optB88-vdW predicts that monoclinic Mg$_2$GeSi$_2$O$_8$(001) (C2/m) (15.2 Å film) has an ionisation energy of 6.75 eV.
DFT (LDA) predicts that rock-salt SnSe(001) (14.9 Å film) has an ionisation energy of 4.22 eV. Experimentally, SnSe (orthorhombic (GeS-type, Pnma)) has an ionisation energy of 4.92 eV ((100) face, XPS secondary cut-off).
SOGGA predicts that neutral antisite In on the Ga sublattice (site 1 of 5) in a sheet of InGa$_5$TeSe$_5$ (36-atom cell) (remark: doubtful) has an ionisation energy of 5.45 eV.
DFT (PBEsol) predicts that triclinic ZnTiO$_3$(010) (P$\bar{1}$) (9.7 Å film) has an ionisation energy of 7.19 eV.
DFT (LDA) gives rhombohedral ordered Mg$_{0.2}$Cd$_{0.8}$Se$_{0.4}$Te$_{0.6}$(11$\bar{2}$0) (R3m) (8.9 Å film) an ionisation energy of 5.66 eV.
DFT (r2SCAN) gives hexagonal BaPdO$_3$(11$\bar{2}$0) (P6$_3$mc) (8.5 Å film) an ionisation energy of 5.15 eV.
DFT (PBEsol) gives orthorhombic MgVO$_3$(110) (Cmcm) (9.3 Å film) an ionisation energy of 3.90 eV.
DFT (LDA) predicts that tetragonal YAlSi(110) (I4$_1$md) (4.3 Å film) has an ionisation energy of 4.03 eV.
hybrid DFT (HSE06) gives the (11-20) surface of LuBiO3 (R3c) (8.8 Å film) an ionisation energy of 6.54 eV.
r²SCAN+SOC predicts that the (11-20) surface of In2Al2N3P (P3m1) (5.1 Å film) has an ionisation energy of 5.22 eV.
rVV10 gives a sheet of monoclinic ordered W$_{0.5}$Mo$_{0.5}$S$_{0.5}$Se$_{1.5}$ (P2/m) (2 layers) an ionisation energy of 5.49 eV.
DFT (r2SCAN) predicts that rhombohedral Li$_2$HCl(11$\bar{2}$0) (R$\bar{3}$m) (5.0 Å film) has an ionisation energy of 5.34 eV.
r²SCAN+D3(BJ) gives orthorhombic In$_2$AlNP$_2$(010) (Imm2) (7.9 Å film) an ionisation energy of 4.58 eV.
optB88-vdW predicts that a sheet of Hf2S3Se (Pm) (1 layer) (remark: doubtful) has an ionisation energy of 6.36 eV.
DFT (PBEsol) predicts that monoclinic Pb$_2$HgO$_2$Cl$_2$(010) (C2/m) (5.8 Å film) has an ionisation energy of 5.79 eV.
DFT (LDA) gives rhombohedral ordered Mg$_{0.4}$Zn$_{0.6}$Se$_{0.4}$Te$_{0.6}$(11$\bar{2}$0) (R3m) (4.3 Å film) an ionisation energy of 5.69 eV.